{"compound": "Sc3InN4", "space_group": "Pmmm", "method": "MACE-MPA-0 (machine-learned potential)", "E_f [eV per atom]": -1.4}
{"compound": "monoclinic Zn₂MgS₃", "space_group": "Cc", "method": "LDA", "E_f [eV per atom]": -1.1}
{"compound": "WGe2", "space_group": "I4/mmm", "method": "PBEsol", "E_f [eV per atom]": 0.0}
{"compound": "rhombohedral Fe₂BiTiO₆", "space_group": "R3", "method": "SCAN", "remark": "doubtful: it includes the strain energy of another functional's geometry", "E_f [eV per atom]": -2.0}
{"compound": "rhombohedral TiNb₂HfSi₄", "space_group": "R3m", "method": "PBEsol", "E_f [eV per atom]": -0.4}
{"compound": "Pb2SnTiO6", "space_group": "P4/mmm", "method": "PBE", "E_f [eV per atom]": -1.8}
{"compound": "monoclinic ordered Sc₀.₅Ga₀.₅N", "space_group": "C2/m", "method": "PBE", "remark": "doubtful: it includes the strain energy of another functional's geometry", "E_f [eV per atom]": -0.9}
{"compound": "trigonal ReTiS₃Se", "space_group": "P3m1", "method": "PBE+D3(BJ)", "E_f [eV per atom]": -0.8}
{"compound": "hexagonal MoSeTe", "space_group": "P6̄m2", "method": "LDA", "E_f [eV per atom]": -0.5}
{"compound": "PdIr3GeSi3", "space_group": "Pm", "method": "r²SCAN", "E_f [eV per atom]": -0.6}
{"compound": "TaRu2", "space_group": "Fd-3m", "method": "PBEsol", "remark": "doubtful: it includes the strain energy of another functional's geometry", "E_f [eV per atom]": 0.0}
{"compound": "cubic Ag₃LiO₂", "space_group": "Pn3̄m", "method": "r2SCAN+rVV10", "remark": "doubtful: it includes the strain energy of another functional's geometry", "E_f [eV per atom]": -0.3}
{"compound": "Sr2TiSnO6", "space_group": "I4/m", "method": "SevenNet-0+D3(BJ) (machine-learned potential)", "E_f [eV per atom]": -2.8}
{"compound": "HfW3Si3Ge", "space_group": "Pm", "method": "PET-OMat-S (machine-learned potential)", "E_f [eV per atom]": -0.1}
{"compound": "rock-salt LuSe", "space_group": "Fm-3m", "method": "LDA", "E_f [eV per atom]": -1.7}
{"compound": "α-MnTe", "space_group": "P63/mmc", "method": "PBEsol", "E_f [eV per atom]": -0.1, "observed": "formation enthalpy -108.7 kJ/mol, or -0.5633 eV/atom (powder, 298 K, EMF with liquid electrolyte)"}